{"compound": "KBa2BiO5", "space_group": "Immm", "system": "-1% biaxial strain in the (010) plane", "method": "GGA-PBEsol", "remark": "without LO-TO splitting", "highest phonon wavenumber at q = 0 (without LO–TO splitting) [cm-1]": 574}
{"compound": "orthorhombic Cd3S2Se", "space_group": "Immm", "system": "at 1 GPa", "method": "HSE", "remark": "without LO-TO splitting", "highest phonon wavenumber at q = 0 (without LO–TO splitting) [cm-1]": 244}
{"compound": "rhombohedral La3FeBi", "space_group": "R3m", "system": "+2% biaxial strain in the (0001) plane", "method": "GGA-PBEsol", "remark": "without LO-TO splitting", "highest phonon wavenumber at q = 0 (without LO–TO splitting) [cm-1]": 122}
{"compound": "orthorhombic SrCaMgPAs", "space_group": "Cmc2_1", "system": "at 1 GPa", "method": "HSE", "remark": "without LO-TO splitting", "highest phonon wavenumber at q = 0 (without LO–TO splitting) [cm-1]": 346}
{"compound": "trigonal SrBaCu2As2", "space_group": "P-3m1", "method": "GGA-PBEsol", "remark": "without LO-TO splitting", "highest phonon wavenumber at q = 0 (without LO–TO splitting) [cm-1]": 197}
{"compound": "cubic Be4Se3O", "space_group": "P-43m", "system": "+2% uniaxial strain along [110]", "method": "GGA-PBEsol", "remark": "without LO-TO splitting", "highest phonon wavenumber at q = 0 (without LO–TO splitting) [cm-1]": 644}
{"compound": "orthorhombic La2ScGe2", "space_group": "Immm", "method": "HSE", "remark": "without LO-TO splitting", "highest phonon wavenumber at q = 0 (without LO–TO splitting) [cm-1]": 244}
{"compound": "Cu4PtAl5", "space_group": "P4/mmm", "method": "EAM (force field)", "remark": "doubtful: it relaxed to a cell whose proportions differ from the given one's by over 8%; without LO-TO splitting", "highest phonon wavenumber at q = 0 (without LO–TO splitting) [cm-1]": 297}
{"compound": "CdMg4S4Se", "space_group": "I-4m2", "system": "-3% biaxial strain in the (110) plane", "method": "r²SCAN", "remark": "without LO-TO splitting", "highest phonon wavenumber at q = 0 (without LO–TO splitting) [cm-1]": 401}
{"compound": "magnesium metasilicate post-perovskite", "space_group": "Cmcm", "system": "+2% uniaxial strain along [010]", "method": "r²SCAN", "remark": "without LO-TO splitting", "highest phonon wavenumber at q = 0 (without LO–TO splitting) [cm-1]": 827, "observed": "unstrained MgSiO3 (R-3): highest zone-centre phonon = 802 cm⁻¹ (powder, 293 K, Raman spectroscopy)"}
{"compound": "tetragonal Zn4SSe2Te", "space_group": "P4/mmm", "method": "GGA-PBEsol", "remark": "without LO-TO splitting", "highest phonon wavenumber at q = 0 (without LO–TO splitting) [cm-1]": 271}
{"compound": "tetragonal Ag2ZnPbTe4", "space_group": "I-4", "method": "SevenNet-l3i5 (machine-learned potential)", "remark": "without LO-TO splitting", "highest phonon wavenumber at q = 0 (without LO–TO splitting) [cm-1]": 157}
{"compound": "CdZnPb2Bi4", "space_group": "I-4", "method": "r²SCAN", "remark": "without LO-TO splitting", "highest phonon wavenumber at q = 0 (without LO–TO splitting) [cm-1]": 159}
{"compound": "rhombohedral LiSnAs", "space_group": "R-3m", "system": "-2% biaxial strain in the (10-10) plane", "method": "SOGGA", "remark": "without LO-TO splitting", "highest phonon wavenumber at q = 0 (without LO–TO splitting) [cm-1]": 354}
{"compound": "tetragonal TiCd2Sn", "space_group": "P4/mmm", "method": "PET-OMAD-S (machine-learned potential)", "remark": "without LO-TO splitting", "highest phonon wavenumber at q = 0 (without LO–TO splitting) [cm-1]": 207}
{"compound": "orthorhombic Sc4AlN5", "space_group": "Immm", "method": "GGA-PBEsol", "remark": "without LO-TO splitting", "highest phonon wavenumber at q = 0 (without LO–TO splitting) [cm-1]": 690}
{"compound": "B20 RuGe", "system": "-2% uniaxial strain along [001]", "method": "SOGGA", "remark": "without LO-TO splitting", "highest phonon wavenumber at q = 0 (without LO–TO splitting) [cm-1]": 309}
{"compound": "TiMoPd", "space_group": "P4/nmm", "method": "HSE", "remark": "without LO-TO splitting", "highest phonon wavenumber at q = 0 (without LO–TO splitting) [cm-1]": 294}
{"compound": "orthorhombic lead(II) oxide", "space_group": "Pnma", "method": "r2SCAN+rVV10", "remark": "without LO-TO splitting", "highest phonon wavenumber at q = 0 (without LO–TO splitting) [cm-1]": 533}
{"compound": "tetragonal CdSb2", "space_group": "I4_122", "method": "SG4", "remark": "without LO-TO splitting", "highest phonon wavenumber at q = 0 (without LO–TO splitting) [cm-1]": 173}
{"compound": "In4PAs3", "space_group": "Pmm2", "method": "GGA-PBEsol", "remark": "without LO-TO splitting", "highest phonon wavenumber at q = 0 (without LO–TO splitting) [cm-1]": 303}
{"compound": "orthorhombic TiCu2Ir", "space_group": "Pmm2", "method": "GGA-PBEsol", "remark": "without LO-TO splitting", "highest phonon wavenumber at q = 0 (without LO–TO splitting) [cm-1]": 291}
{"compound": "rhombohedral GeSbTe3", "space_group": "R-3", "method": "PBEsol+D3(BJ)", "remark": "doubtful: differences from other cells or methods may come from unequal k-meshes, smearings or other settings; without LO-TO splitting", "highest phonon wavenumber at q = 0 (without LO–TO splitting) [cm-1]": 296}
{"compound": "InAlSb2", "space_group": "R3m", "system": "on the lattice of InGaSb2", "method": "GGA-PBEsol", "remark": "without LO-TO splitting", "highest phonon wavenumber at q = 0 (without LO–TO splitting) [cm-1]": 316}